Calculated properties

Crystal	Space group	System	expt.	Method	Result
delafossite PtCoO2	-	-3% axial strain in the [1-100] direction	unstrained PtCoO2 (delafossite 3R, R-3m): band gap 0 eV (metallic, no gap)	HSE06	computed Eg 0.00 eV
tetragonal AgInTe2	I-42d	P = 4 GPa	AgInTe2 (I-42d) at ambient pressure: volume 33.02 Å³/atom (diffraction)	PBEsol	V/N 30.6 A^3/atom